Computed values

Task: estimate the DFT-PBEsol result for CdSc4Sb4Se (space group R3m).
Answer: volume 33.4 Å^3/atom

Q: What does DFT-PBEsol give for CdAuP (space group P63/mmc)?
A: The volume is 19.3 Å^3/atom.

Task: estimate the DFT-r2SCAN result for MgGa2S2Se2 (space group P1).
Answer: volume 23.9 Å^3/atom

Task: estimate the BEEF-vdW result for ordered Ge0.5Si0.5O2 (space group I41md).
Answer: volume 8.9 Å^3/atom

Q: What does DFT-r2SCAN give for Sc2Ru6C (space group Fm-3m)?
A: The volume is 14.0 Å^3/atom.

Task: estimate the PET-OMat-S (machine-learned potential) result for LaMn2SiN (space group Cmcm) (uniaxial strain ∥ [100]: +0.75%).
Answer: volume 14.7 Å^3/atom

Task: estimate the rVV10 result for C24H12 (space group P21/c) (at 2 GPa).
Answer: volume 8.6 Å^3/atom
When C24H12 (P21/c) at ambient pressure is measured, the volume is 9.85 Å³/atom (diffraction).

Q: What does DFT-r2SCAN give for W4Ru5Al (space group P4/mmm)?
A: The volume is 14.5 Å^3/atom.

Task: estimate the vdW-DF3-opt2 result for strontium trisulfide (space group P-421m).
Answer: volume 21.8 Å^3/atom

Task: estimate the DFT-r2SCAN result for lithium metatantalate (space group Cmmm).
Answer: volume 12.8 Å^3/atom
When LiTaO3 (R3c) is measured, the volume is 10.56 Å³/atom (diffraction).

Task: estimate the DFT-r2SCAN result for Ti9In2GaN3 (space group P-3m1).
Answer: volume 14.4 Å^3/atom

Q: What does DFT (LDA) give for Ta2ZrS2Se4 (space group P3m1)?
A: The volume is 21.3 Å^3/atom.

Task: estimate the DFT-PBEsol result for GdNiMg4Ge2 (space group R-3m).
Answer: volume 21.3 Å^3/atom

Task: estimate the optPBE-vdW result for silicon tetrahydride (space group I-43m) (-1.6% biaxial strain parallel to (111)).
Answer: volume 13.7 Å^3/atom

Task: estimate the DFT (LDA) result for Li2YScSe4 (space group P2/m).
Answer: volume 20.4 Å^3/atom

Q: What does DFT-HSE06 give for Zn4Cu3 (space group I4/mmm) (remark: doubtful: it relaxed to a cell whose proportions differ from the given one's by over 8%)?
A: The volume is 13.4 Å^3/atom.

Task: estimate the AM05 result for Hf2CrZn (space group P4/mmm).
Answer: volume 16.7 Å^3/atom

Q: What does MS-B86bl give for RbKZnTe (space group F-43m)?
A: The volume is 40.9 Å^3/atom.

Task: estimate the DFT-r2SCAN result for ordered Cd0.75Hg0.25Se (space group Pm) (-2.4% biaxial strain parallel to (100)).
Answer: volume 28.3 Å^3/atom

Task: estimate the DFT-r2SCAN result for Hf2TiO5 (space group Cmc21) (pressure: 8 GPa) (remark: doubtful: the cell's symmetry or starting geometry may have kept it from a lower structure).
Answer: volume 12.7 Å^3/atom

Task: estimate the DFT-r2SCAN result for LiMgSc8Cd2Zn4 (space group P2/m).
Answer: volume 20.2 Å^3/atom

Q: What does DFT-r2SCAN give for K2CdGe (space group Cmcm)?
A: The volume is 33.6 Å^3/atom.

Q: What does r2SCAN+D4 give for C17H15NO4 (space group P1) (pressure: 4.5 GPa)?
A: The volume is 7.8 Å^3/atom.
In the lab, C17H15NO4 (P1) at ambient pressure shows a volume of 10.02 Å³/atom (293 K, diffraction).

Task: estimate the MACE-MPA-0+D3(BJ) (machine-learned potential) result for elemental nitrogen (space group P-1) (uniaxial strain ∥ [010]: +0.75%).
Answer: volume 23.5 Å^3/atom

Task: estimate the DFT-PBEsol result for V5W3 (space group P4/mmm).
Answer: volume 13.9 Å^3/atom

Task: estimate the DFT-PBEsol result for CoPtPdNi5 (space group P4/mmm) (uniaxial strain ∥ [110]: -1%).
Answer: volume 11.6 Å^3/atom

Task: estimate the optPBE-vdW result for B2Al4Sb3As3 (space group P3m1).
Answer: volume 23.2 Å^3/atom

Q: What does DFT-r2SCAN give for stannite Cu2ZnSiTe4 (space group I-42m)?
A: The volume is 26.6 Å^3/atom.

Q: What does DFT-PBEsol give for Hf3Fe (space group P4/mmm)?
A: The volume is 18.0 Å^3/atom.

Task: estimate the DFT-PBEsol result for Mn2IrCo2NiAl2 (space group Imma).
Answer: volume 12.0 Å^3/atom

Q: What does DFT-r2SCAN give for Nb2WTa5 (space group Imm2)?
A: The volume is 17.7 Å^3/atom.

Task: estimate the TM result for LiH2OCl (space group Pmma).
Answer: volume 10.8 Å^3/atom
Experiment gives LiH2OCl (Cmcm) a volume of 11.10 Å³/atom (diffraction).